{"formula": "lanthanum lutetium oxide", "sg": "#156", "case": "+1.5% axial strain along [11-20] at fixed cross-section", "xc": "PET-OMat-S (machine-learned potential)", "remark": "without LO-TO splitting", "highest-frequency Γ mode without LO–TO splitting [cm^-1]": 513}
{"formula": "ordered Sc0.8Al0.2N", "sg": "#139", "case": "P = 7.5 GPa", "xc": "PBE", "remark": "without LO-TO splitting", "highest-frequency Γ mode without LO–TO splitting [cm^-1]": 767}
{"formula": "Pt2Ni2SiGe3", "sg": "Pm", "xc": "PET-OMat-S (machine-learned potential)", "remark": "without LO-TO splitting", "highest-frequency Γ mode without LO–TO splitting [cm^-1]": 366}
{"formula": "alpha-quartz GeO2", "sg": "P3221", "xc": "PBE", "remark": "without LO-TO splitting", "highest-frequency Γ mode without LO–TO splitting [cm^-1]": 841, "expt.": "highest zone-centre phonon 960 cm⁻¹ (Raman)"}